According to HSE06, Ba1 Ge2 Sc1 Zn2 (P$\bar{3}$m1, no. 164) has a density of states within about 0.2 eV of the Fermi level of 0.469 states/eV per atom.
At the r²SCAN level, KBiO2 (C2/c) (+2% biaxial strain in the (010) plane) (remark: without LO-TO splitting) shows a top optical phonon of 533 cm-1.
At the rVV10 level, Ga1 S2 Sb3 Se2 Te2 (Cm, no. 8) shows a density of 5.277 g/cm³, a mean distance to the nearest neighbour of 2.672 Å, a lattice constant a of 19.66 Å, a lattice constant b of 4.101 Å, a lattice constant c of 7.128 Å and a β of the conventional cell of 92.43 °.
At the r2SCAN+D3(BJ) level, Ag1 C1 N1 O1 (Cmcm, no. 63) (remark: doubtful) shows a lattice constant a of 3.680 Å, a shortest distance from O to its first shell of neighbours of 1.230 Å and a longest distance from O to its first shell of neighbours of 1.230 Å. Experimentally, it has a = 3.88, b = 10.752, c = 5.804 Å (crystal structure redetermination, on the paper's own axes).
According to GGA-PBEsol, Mg3 Si2 Zn1 (Pn$\bar{3}$m, no. 224) has a volume of 19.9 Å³/atom.
At the PET-OMAD-S (machine-learned potential) level, Pt1 Ru1 Ti1 (P6$_{3}$/mmc, no. 194) shows a lowest optical phonon at the zone centre (negative if imaginary) of 84.64 cm⁻¹.
According to r²SCAN, Ag2 Ga1 Sn1 Sr1 (C2, no. 5) has a density of states within about 0.4 eV of the Fermi level of 0.389 states/eV per atom.
At the PET-OMat-S (machine-learned potential) level, Ni2GeO4 (Fd-3m) (+2% biaxial strain in the (001) plane) shows a lowest optical phonon at the zone centre (negative if imaginary) of 141.9 cm⁻¹.
According to optB86b-vdW, fcc Ir (Fm-3m) has a calculated band gap of 0.00 eV. In the lab, it shows a band gap of 0 eV (a metal, no gap).
According to r²SCAN, F3 H1 Li4 (Pm$\bar{3}$m, no. 221) (shear strain of +0.75% between the [110] and [001] directions) has a mean distance to the nearest neighbour of 1.999 Å, a shortest distance from Li to its first shell of neighbours of 1.999 Å and a longest distance from Li to its first shell of neighbours of 1.999 Å.
According to rVV10, Au1 P1 S2 (Pm, no. 6) ((100) plane strained biaxially by +2%) has an energy relative to the unstrained cell of 6.086 meV/atom and a mean in-plane stress, positive in tension of 2.087 GPa.
At the GGA-PBEsol level, Br4 Hg1 Pb1 Tl2 (C2/m, no. 12) ((010) plane strained biaxially by -1.5%) shows a calculated smallest direct gap of 1.916 eV.